First-principles data

Crystal & Space group & Case & experimental value & Functional & Remark & Highest zone-center phonon [cm⁻¹] \\
\hline
NbAu & Cmme & - & - & DFT-PBEsol & without LO-TO splitting & 240 \\
Ni3Sn & I4/mmm & - & - & WC & without LO-TO splitting & 257 \\
VP$_{2}$ & C2/m & - & - & DFT-PBEsol & without LO-TO splitting & 462 \\
CdPbSSe & P-6m2 & - & - & rev-vdW-DF2 & without LO-TO splitting & 223 \\
stannite Cu2ZnGeS4 & I-42m & -1% biaxial strain in the (001) plane & - & hybrid DFT (HSE06) & without LO-TO splitting & 393 \\
RhBiSe & P2$_{1}$3 & pressure: 10 GPa & - & DFT (r2SCAN) & without LO-TO splitting & 254 \\
ZrOsIrAl & F-43m & - & - & DFT (r2SCAN) & without LO-TO splitting & 286 \\
In$_{3}$AlAs$_{4}$ & P-4m2 & - & - & DFT (r2SCAN) & without LO-TO splitting & 348 \\
Ba$_{2}$CoGa & R3m & +0.5% [11-20] uniaxial strain & - & DFT (r2SCAN) & without LO-TO splitting & 186 \\
Pt$_{7}$Ni$_{2}$ & P-31m & pressure: 7.5 GPa & - & MEAM (force field) & without LO-TO splitting & 217 \\
Mg2AuNi & P4/mmm & - & - & DFT-PBEsol & without LO-TO splitting & 318 \\
NiSi & P4/nmm & - & NiSi (Pnma): highest zone-centre phonon = 398 cm⁻¹ (film, Raman scattering at room temperature) & HSEsol+SOC & without LO-TO splitting & 435 \\
BeZn$_{4}$Se$_{3}$Te$_{2}$ & Imm2 & -1.5% [010] uniaxial strain & - & DFT (r2SCAN) & without LO-TO splitting & 487 \\
Pb$_{2}$HfSnO$_{6}$ & R3 & - & - & DFT-PBEsol & without LO-TO splitting & 633 \\
Ga$_{2}$NSb & Pmc2$_{1}$ & -1.2% [100] uniaxial strain & - & DFT (r2SCAN) & without LO-TO splitting & 560 \\
Ti2NiAu & P4mm & +2.4% biaxial strain in the (100) plane & - & MACE-MPA-0 (machine-learned potential) & without LO-TO splitting & 275 \\